First-principles data

Task: estimate the DFT (r2SCAN) result for LiMn2Ti3O8 (space group R-3m).
Answer: density 4.24 g/cm³, energy above competing phases 27 meV/atom, cohesive energy 6.02 eV/atom and states at Fermi level 0.21 per eV per atom

Task: estimate the DFT (r2SCAN) result for YMn6AlGe5 (space group P-6m2).
Answer: energy of formation -0.30 eV/atom

Q: What does DFT-PBE give for RbCrCl3 (space group Pm-3m)?
A: The largest atomic moment is 3.49 μB, the magnetisation is 0.37 T, the size of the spin polarisation at Fermi level is 100 % and the lead of parallel spins over the best other order is 82 meV per magnetic atom.

Q: What does DFT (r2SCAN) give for the scandium manganese phosphide ScMnP (space group P6_3mc, hexagonal)?
A: The density is 4.60 g/cm³, the energy above competing phases is 318 meV/atom, the cohesive energy is 4.36 eV/atom and the states at Fermi level is 0.30 per eV per atom.

Experiment gives LiVO3 (C2/c) a density of 3.005 g/cm³ (single crystal, Archimedes).
Task: estimate the DFT-PBE result for LiVO3 (space group C2/c).
Answer: density 2.86 g/cm³, energy above competing phases 30 meV/atom and cohesive energy 5.63 eV/atom

Q: What does DFT-PBE give for the sodium calcium phosphide NaCaP (space group P-62m, hexagonal)?
A: The net moment is 0.00 μB/atom.

Task: estimate the r²SCAN+rVV10 result for KNi6Sn6 intermetallic (space group R-3m, rhombohedral).
Answer: net moment 0.00 μB/atom

Task: estimate the DFT (r2SCAN) result for the titanium technetium oxide TiTc2O6 (space group C2/m, monoclinic).
Answer: volume 10.4 Å³/atom

Q: What does r²SCAN+rVV10 give for Rb3HgBr5 (space group I4/mcm)?
A: The density is 4.50 g/cm³, the energy above competing phases is 16 meV/atom and the cohesive energy is 2.70 eV/atom.

Q: What does hybrid DFT (HSE06) give for BaAg2GeS4 (space group I-42m)?
A: The net moment is 0.00 μB/atom.

Task: estimate the DFT (r2SCAN) result for the hafnium zirconium nickel phosphide HfZrNi2P2 (space group P-3m1, trigonal).
Answer: shear modulus 104 GPa and Young's modulus 264 GPa

Q: What does LDA against the same mixture give for the lanthanum rhodium boride LaRh3B2 (space group P6/mmm, hexagonal) (compare: mixture)?
A: The energy in LDA above the mixture of its competing phases is -8 meV per atom.

Task: estimate the DFT (r2SCAN) result for Cu3Ge4TcO12 (space group R-3, rhombohedral).
Answer: net moment 0.00 μB/atom

Q: What does PBE+D3 give for Ga(BH4)Cl2 (space group P21/m)?
A: The density is 1.97 g/cm³.

Task: estimate the DFT-PBE result for LiUIr2 intermetallic (space group Fm-3m, cubic).
Answer: net moment 0.28 μB/atom

Q: What does r²SCAN+U give for SrMn2O5 (space group Cmmm)?
A: The density is 5.48 g/cm³ and the energy above competing phases is 139 meV/atom.

Q: What does DFT (r2SCAN) give for Sr2HfReO6 (space group P21/c)?
A: The energy of formation is -2.98 eV/atom.

Experiment gives BaTiO3 (perovskite, P4mm) a density of 6.02 g/cm³.
Q: What does r²SCAN+rVV10 give for BaTiO3 (space group C2221)?
A: The density is 5.73 g/cm³, the energy above competing phases is 38 meV/atom and the cohesive energy is 6.59 eV/atom.

Q: What does rev-vdW-DF2 give for LuOF (space group P4/nmm)?
A: The net moment is 0.00 μB/atom.

Task: estimate the DFT (r2SCAN) result for Sr2CuO2(CO3) (space group P-42_1m, tetragonal).
Answer: volume 12.7 Å³/atom

Task: estimate the DFT (r2SCAN) result for CsRbO (space group Pmn21).
Answer: density 4.40 g/cm³, energy above competing phases 44 meV/atom and cohesive energy 2.47 eV/atom

Experimentally, V2O5 (Pmmn) has a smallest direct gap of 2.3 eV (powder, diffuse reflectance).
Q: What does DFT (r2SCAN) give for the vanadium oxide V2O5 (space group Fdd2, orthorhombic)?
A: The computed least direct gap is 3.20 eV.

Task: estimate the r²SCAN+rVV10 result for the calcium europium platinum phosphide Ca2EuPt3P3 (space group P-62m, hexagonal).
Answer: bulk modulus 105 GPa

Task: estimate the r²SCAN+rVV10 result for Cu(IO3)3 (space group P6_3, hexagonal).
Answer: energy of formation -0.37 eV/atom